Calculated properties

Compound	Space group	Case	expt.	Functional	Remark	Result
KSc4As3Te2	R-3m	-	-	r²SCAN	-	surface energy of the most stable facet and termination 0.61 J m-2; Φ (lowest-energy face, lowest-energy termination) 1.24 eV
B14As3P11	No. 5	-	-	r²SCAN+rVV10	-	mass density 3.54 g/cm3; formation energy ΔE_cp relative to the most competing phases 9 meV/atom; E_coh 5.28 eV atom⁻¹
lead-tin yellow type I (Pb2SnO4)	No. 135	-	-	r²SCAN	-	atomic volume 17.6 Å^3/atom
CsLiZn10Al2	No. 87	-	-	r²SCAN+rVV10	-	magnetic moment 0.00 Bohr magnetons per atom
Ni23RuO24	No. 12	-	-	r²SCAN+U	-	magnetic moment 0.04 Bohr magnetons per atom
Ca3RuO6	No. 148	-	-	r²SCAN	-	G 45 GPa; modulus of elasticity 118 GPa
BaTi6O12(130) surface	No. 87	-	-	r²SCAN+U	-	surface energy per unit area 0.89 J m-2
Ag2HgGeTe4	I-4	(101) surface	-	r²SCAN+rVV10	-	surface energy per unit area 0.34 J m-2
MgAl2TeSeS2	No. 160	-	-	HSE	-	theoretical electronic band gap 2.51 eV
Ni4B3	No. 20	-	Ni4B3 (C2/c): volume = 8.52 Å³/atom (diffraction)	r²SCAN	-	atomic volume 8.4 Å^3/atom
Ti5Ta2Si2N10	No. 166	-	-	r²SCAN	-	mass density 6.89 g/cm3; formation energy ΔE_cp relative to the most competing phases 54 meV/atom; E_coh 6.67 eV atom⁻¹; density of states at the Fermi level 0.36 per eV per atom
RbCa2Th2Ti4VO16	No. 14	-	-	HSE	-	theoretical E_g^dir 1.62 eV
Mg2Hf5O12	P-1	-	-	r²SCAN	-	mass density 8.58 g/cm3; formation energy ΔE_cp relative to the most competing phases 42 meV/atom; E_coh 7.23 eV atom⁻¹
BaPa2Re2N8	No. 51	-	-	r²SCAN+rVV10	-	atomic volume 15.3 Å^3/atom
Ag3Po2	No. 71	-	-	r²SCAN	-	E_f 0.08 eV atom⁻¹
BiRhTeO6(10-13) surface	No. 163	-	-	r²SCAN	may be polar	surface energy per unit area 1.10 J m-2